Computed values

At the vdW-DF-C09 level, tetragonal CdSnO2 in P4mm shows a cell volume per atom of 16.7 Å3/atom.
At the PET-MAD-S 1.6 (machine-learned potential) level, cubic cesium hexafluoroaluminate shows a cell volume per atom of 19.8 Å3/atom. Measurements on it find a volume of 20.26 Å³/atom (diffraction).
At the WC level, orthorhombic K5AuO2I2 in Pbam (at 1 GPa) shows a cell volume per atom of 26.3 Å3/atom. As measured, K5AuO2I2 (Pbam) at ambient pressure has a volume of 27.84 Å³/atom (diffraction).
According to PET-OMAD-S (machine-learned potential), layered hexagonal AlN in P63/mmc (at 10 GPa) has a cell volume per atom of 9.4 Å3/atom. Experimentally, AlN (P63mc) at ambient pressure has a volume of 10.43 Å³/atom (diffraction).